We ran PET-OMat-S+D3(BJ) (machine-learned potential) on strontium zirconate in Cmcm and found that its volume is 13.9 Å³ per atom. When SrZrO3 (Pnma) is measured, the volume is 13.79 Å³/atom (diffraction).
We ran DFT-PBE on IrCo2 in Immm (+1.5% biaxial strain in the (010) plane) and found that its volume is 12.2 Å³ per atom.
We ran PET-OMat-S+D3(BJ) (machine-learned potential) on ordered Ga<sub>0.5</sub>Al<sub>0.5</sub>As<sub>0.5</sub>P<sub>0.5</sub> in Pmm2 and found that its volume is 21.5 Å³ per atom.
When Ag<sub>3</sub>CuIn<sub>8</sub> in C222 (-1.5% biaxial strain in the (001) plane) is calculated with DFT-PBE, the volume is 22.1 Å³ per atom.
When ordered Sr<sub>0.5</sub>Ca<sub>0.5</sub>RuO<sub>3</sub> in I-42m is calculated with MACE-MPA-0 (machine-learned potential), the volume is 12.2 Å³ per atom.
When brookite titanium dioxide in Pbca (-1.6% biaxial strain in the (010) plane) is calculated with MACE-MPA-0+D3(BJ) (machine-learned potential), the volume is 10.7 Å³ per atom. In the lab, unstrained TiO2 (Pbca) shows a volume of 10.72 Å³/atom (diffraction).
When KO4Cl in F-43m is calculated with rev-vdW-DF2, the volume is 17.5 Å³ per atom. Measurements on it find a volume of 17.37 Å³/atom (diffraction).
We ran DFT-PBE on ordered InTe<sub>0.5</sub>S<sub>0.5</sub> in Ima2 and found that its volume is 30.5 Å³ per atom.
We ran RPBE on cadmium indium selenide in I-42m (at 4.5 GPa) and found that its volume is 27.5 Å³ per atom.
We ran SevenNet-l3i5 (machine-learned potential) on InGaZnO4 in R3m (+0.5% uniaxial strain along [11-20]) and found that its volume is 12.2 Å³ per atom.
We ran PET-MAD-S 1.6 (machine-learned potential) on Pb4TeSe3 in Pm-3m (-1.2% uniaxial strain along [111]) and found that its volume is 31.0 Å³ per atom.
When NbSi7C8 in R3m is calculated with SevenNet-l3i5 (machine-learned potential), the volume is 10.9 Å³ per atom.
When PbCaZrTiO<sub>6</sub> in F-43m is calculated with SevenNet-0 (machine-learned potential), the volume is 13.4 Å³ per atom.
We ran SevenNet-0 (machine-learned potential) on YLuO<sub>3</sub> in R32 (-1% biaxial strain in the (11-20) plane) and found that its volume is 14.1 Å³ per atom.
When Ti5S2Se8 in P-3m1 is calculated with PBE+D3(BJ), the volume is 19.9 Å³ per atom.
We ran DFT-PBE on PbBPF10 in P-62m and found that its volume is 14.3 Å³ per atom.
We ran r2SCAN+rVV10 on Pb2SnZrO6 in Fm-3m and found that its volume is 13.8 Å³ per atom.
When pyrite-type SnO2 in Pa-3 is calculated with RPBE, the volume is 11.7 Å³ per atom. Experiment gives SnO2 (P42/mnm) a volume of 11.91 Å³/atom (diffraction).
When w-aluminum nitride is calculated with MS2, the volume is 10.5 Å³ per atom. In experiments on it, the volume is 10.43 Å³/atom (diffraction).
We ran rev-vdW-DF2 on α-titanium trichloride and found that its volume is 22.4 Å³ per atom. Measurements on it find a volume of 24.04 Å³/atom (diffraction).
We ran DFT-PBEsol on AgCo<sub>2</sub>Al<sub>3</sub> in P2/m and found that its volume is 13.0 Å³ per atom.
When InGa<sub>2</sub>Bi<sub>3</sub> in P3m1 is calculated with DFT-PBE, the volume is 35.7 Å³ per atom.
We ran DFT-PBE on hcp Gd in P63/mmc and found that its volume is 33.5 Å³ per atom. Experimentally, it has a volume of 33.10 Å³/atom (diffraction).
We ran r2SCAN+D3(BJ) on Hg2Cd4Se3Te3 in P3m1 and found that its volume is 31.6 Å³ per atom.